Crystal, Symmetry, Case, experimental value, Theory, Remark, Atomic volume [Å^3/atom]
Ni3S, Cmcm, (001)-plane biaxial strain: +1.5%, -, r²SCAN+rVV10, -, 11.4
CuAl3, P2/c, -, -, EAM (force field), -, 15.5
GeSi5, P3m1, -1.5% biaxial strain in the (0001) plane, -, SCAN+rVV10, -, 19.8
TiRuAl2, F-43m, -, -, PET-OMAD-S (machine-learned potential), -, 14.3
BaCaIr2Ge6, Amm2, pressure: 6 GPa, -, DFT-r2SCAN, -, 19.3
phi-AgIn2, -, -, volume = 22.17 Å³/atom (diffraction), PET-OMat-S (machine-learned potential), -, 23.4
K2YBiSe4, P2/m, -, -, mBEEF, -, 30.2
H2InI2Br3, P1, -, -, rVV10, -, 30.8
CaTiN2, P4/nmm, -, "CaTiN2 (Pmmn): volume = 13.41 Å³/atom (293 K, diffraction)", PET-MAD-S 1.6 (machine-learned potential), -, 13.5
Fe3Si, Fm-3m, -1.2% uniaxial strain along [110], unstrained Fe3Si (Fm-3m): volume = 11.24 Å³/atom (diffraction), r²SCAN+rVV10, -, 11.0
Ba2CuZn, R3m, pressure: 4.5 GPa, -, SevenNet-l3i5 (machine-learned potential), doubtful: it relaxed to a cell whose proportions differ from the given one's by over 8%, 29.7
HfSeH2, R-3m, -1% biaxial strain in the (0001) plane, -, r²SCAN+D3(BJ), -, 12.5
BeAg2I4, I-42m, -, -, PET-MAD-S 1.6 (machine-learned potential), -, 35.3
Cd2Zn3Se3Te2, R3m, -, -, DFT-r2SCAN, -, 27.4
LiAgIn2, Fm-3m, -, -, WC, -, 19.3
Hg2ZnSeTe2, Imm2, -2.4% uniaxial strain along [100], -, DFT-PBEsol, -, 29.9